First-principles data

CaPbTi2O6 in Pmm2, #25 by SevenNet-l3i5 (machine-learned potential) (remark: doubtful: it relaxed to a cell whose proportions differ from the given one's by over 8%) → V/N 14 Å3/atom
orthorhombic perovskite BTO, (010) plane strained biaxially by -3% by DFT (PBE) → V/N 13 Å3/atom; vs lab value: unstrained BaTiO3 (Amm2): volume = 12.87 Å³/atom (diffraction)
Nb4VC5 in R-3m, +2% biaxial strain in the (11-20) plane by DFT (PBEsol) → V/N 11 Å3/atom
HfTi2N3 in P-3m1, #164 by SevenNet-l3i5 (machine-learned potential) → V/N 10 Å3/atom
Hf2Zr3CN4 in I4mm, #107, +1% [110] uniaxial strain by PET-OMat-S (machine-learned potential) → V/N 12 Å3/atom
rubidium monoxide (Rb2O) in R-3m, #166 by DFT (PBE) → V/N 35 Å3/atom; vs lab value: Rb2O (Fm-3m): volume = 25.52 Å³/atom (diffraction)
half-Heusler MnPtSn in F-43m, -2% biaxial strain in the (111) plane by SevenNet-0 (machine-learned potential) → V/N 20 Å3/atom; vs lab value: unstrained MnPtSn (F-43m): volume = 20.47 Å³/atom (diffraction)
ordered Zn0.75Hg0.25Se in Pm, #6 by Stillinger-Weber (force field) → V/N 24 Å3/atom
YSc2InN4 in I4/mmm, -2.4% uniaxial strain along [110] by DFT (r2SCAN) → V/N 12 Å3/atom
Al7Ga2P3As6 in Cm by GFN1-xTB (tight binding) → V/N 22 Å3/atom
Ta2Nb4C3 in P-3m1, #164 by SevenNet-l3i5 (machine-learned potential) → V/N 14 Å3/atom
titanium mononitride (TiN) by DFT (r2SCAN) → V/N 10 Å3/atom; vs lab value: volume = 9.51 Å³/atom (diffraction)